DFT results

When Tl4PbTe3 (space group I4/mcm) (on the r2SCAN+rVV10 structure) is calculated with CAM-B3LYP, the calculated VBM–CBM gap is 2.50 eV. Experiment gives Tl4PbTe3 (I4/mcm) a band gap of 0.19 eV (tetragonal, single crystal, ellipsometry / UV-vis diffuse reflectance).

We ran G₀W₀@HSE06 on calcite-type gallium borate (based on the r2SCAN crystal structure) and found that its calculated VBM–CBM gap is 7.76 eV.